DFT results

crystal & symmetry & system & method & theoretical band gap [eV] & lab value \\
\hline
alpha-SeBr & - & at a pressure of 2 GPa & LDA & 0.66 & - \\
GeC & P3m1 & - & LDA & 2.03 & - \\
PbF2 & Fm-3m & - & HSE06@PBE & 5.74 & band gap = 5.84 eV (298 K, reflectance) \\
Ti2MoCu3 & P3m1 & - & r2SCAN+SOC & 0.00 & - \\
Al2GaInO6 & R3 & +2.4% isotropic strain within the (0001) plane & SCAN & 3.20 & - \\
MoW3O12 & Pmm2 & +0.8% uniaxial deformation along [010] & PBE0@PBE & 2.60 & - \\
NbReS4 & P-6m2 & at 0.5 GPa & rev-vdW-DF2 & 0.00 & NbReS4 (alloy, P-6m2): optical gap = 1.03 eV (1 layer, FTIR absorption onset) \\
HfPbO2S & P4/mmm & - & GGA-PBE & 1.43 & - \\